Ta2NSe2 (P-3m1) by optB86b-vdW => formation energy from the elements -0.94 eV/atom
TaNaO3 (R3m) by r2SCAN+rVV10 => mass density 6.84 g/cm³, energy relative to competing phases 29 meV per atom, cohesive energy per atom 6.51 eV/atom; vs lab value: TaNaO3 (Pnma): density = 7.127 g/cm³ (single crystal)
MnNaSb (P4/nmm), start: r²SCAN by DFT (r2SCAN) => r2SCAN mean-field band gap underlying one-shot GW 0.76 eV
CuCsO2 (Cmcm) by HSE06 => mean atomic volume 22.1 Å³ per atom; vs lab value: volume = 21.59 Å³/atom (diffraction)